DFT results

trigonal ScInN₂ (space group P3m1) by GGA-PBE -> bulk modulus 131 GPa
zinc-blende GaSb (space group F-43m), at 8 GPa by GGA-PBEsol -> bulk modulus 87 GPa [experimental value: GaSb (F-43m) at ambient pressure: bulk modulus = 57.4 GPa (single crystal, 302 K, from single-crystal elastic constants)]
Nb2WCN2 (space group P3m1) by GGA-PBEsol -> bulk modulus 353 GPa
tetragonal HfNi₂Si₂ (space group I4/mmm) by PET-OMAD-S (machine-learned potential) -> bulk modulus 176 GPa
rhombohedral PdZnF₆ (space group R3̄) by PET-OMAD-S (machine-learned potential) -> bulk modulus 36 GPa
tetragonal NbAgCuAl (space group P4mm) by GGA-PBEsol -> bulk modulus 150 GPa
tetragonal TiRhAl₂ (space group P4/mmm) by r²SCAN -> bulk modulus 158 GPa
delafossite CuGaO₂ (space group R3̄m), at 5 GPa by PET-OMAD-S (machine-learned potential) -> bulk modulus 185 GPa [experimental value: CuGaO2 (delafossite, R-3m) at ambient pressure: bulk modulus = 202 GPa (powder)]